## GaAl5P4As2 in Cm
PBEsol results
remark: doubtful
average electron effective mass: 0.23 m₀

## BaCs₂Ge₂Te₄ in C2/m, monoclinic
MACE-MPA-0+D3(BJ) (machine-learned potential) results
remark: without LO-TO splitting
highest-frequency Γ mode without LO–TO splitting: 180 cm-1

## TaF₃Cl in Pm-3m, cubic
PBEsol results
formation energy per atom: -2.1 eV/atom

## Sn3Ti2SSe9 in P3m1
TM results
remark: doubtful: it includes the strain energy of another functional's geometry
formation energy per atom: -0.7 eV/atom

## V₃GeN₂ in P6₃/mmc, hexagonal
PBEsol results
density of states within about 0.4 eV of the Fermi energy: 0.855 states/eV per atom

## AlPtCoRu in F-43m, cubic
WC results
density of states within about 0.2 eV of the Fermi energy: 0.969 states/eV per atom
average v_F: 1.760 10⁵ m/s
DOS spin polarization near E_F: 16.13 %
largest atomic spin magnetic moment: 1.196 μ_B

## CuUKS₃ in Cmcm, orthorhombic, +1.5% [001] uniaxial strain
CHGNet 0.3.0 (machine-learned potential) results
atomic volume: 24 Å³ per atom
expt.: unstrained CuUKS3 (Cmcm): volume = 23.66 Å³/atom (293 K, diffraction)

## SnInAuTe₄ in I-4, tetragonal
MACE-MPA-0 (machine-learned potential) results
incompressibility: 24 GPa

## EuZn in Pnma
PBEsol results
incompressibility: 35 GPa

## InZn₃Ca in I4mm, tetragonal, (100) biaxial strain, ε = -1%
PBEsol results
density of states within about 0.2 eV of the Fermi energy: 0.413 states/eV per atom
E_strain: 1.121 meV/atom
average in-plane normal stress (+ tensile, − compressive): -0.879 GPa

## SnZn₂Te₃ in P-3m1, trigonal
SCAN results
remark: doubtful: it includes the strain energy of another functional's geometry
formation energy per atom: -0.2 eV/atom

## ZrPdSi in Pnma
r2SCAN results
longest Zr–neighbour distance in the first coordination sphere: 3.481 angstrom

## TaRb₂Br₂I₄ in I4/mmm, tetragonal
PBEsol results
remark: without LO-TO splitting
highest-frequency Γ mode without LO–TO splitting: 214 cm-1

## IrPb₆O in P-31m, trigonal
HSE06 results
atomic volume: 27 Å³ per atom

## Ru₆AgCo in P2/m, monoclinic
AM05 results
calculated bandgap: 0.0 eV

## ZrCaTeO₆ in P312, trigonal
PBEsol results
remark: doubtful
hole conductivity effective mass (directional harmonic mean): 8.620 m₀

## Ni₂Ir₅Fe₂Si in P4/mmm, tetragonal
r2SCAN results
density of states within about 0.2 eV of the Fermi energy: 1.057 states/eV per atom

## C28H10F8Se4 in P21/c
MS-B86bl results
calculated bandgap: 1.6 eV

## 9R-BaGeO₃
BLYP results
average electron effective mass: 0.26 m₀

## Tl₂ZnTi₅ in I4/mmm, tetragonal
HSE06 results
remark: doubtful: it includes the strain energy of another functional's geometry
formation energy per atom: 0.0 eV/atom

## Cu₄CoNb in F-43m, cubic
HSE06 results
atomic volume: 12 Å³ per atom

## CuC₂N₃ in Cmcm, orthorhombic
MACE-MPA-0+D3(BJ) (machine-learned potential) results
remark: doubtful: it relaxed to a cell whose proportions differ from the given one's by over 8%; without LO-TO splitting
highest-frequency Γ mode without LO–TO splitting: 2365 cm-1
expt.: highest zone-centre phonon = 2294 cm⁻¹ (powder, Raman and infrared spectroscopy)

## W₃SiC in Cmcm, orthorhombic
PBEsol results
density of states within about 0.2 eV of the Fermi energy: 0.669 states/eV per atom
VRH shear modulus G: 91.41 GPa
VRH-averaged elastic modulus E: 247.7 GPa
Hill-averaged Poisson ratio: 0.355
longitudinal wave velocity of the polycrystalline aggregate: 5.190 km/s
polycrystalline shear wave velocity: 2.460 km/s

## Au₂RuMg₃ in P4/mmm, tetragonal
HSE06 results
density of states within about 0.2 eV of the Fermi energy: 0.272 states/eV per atom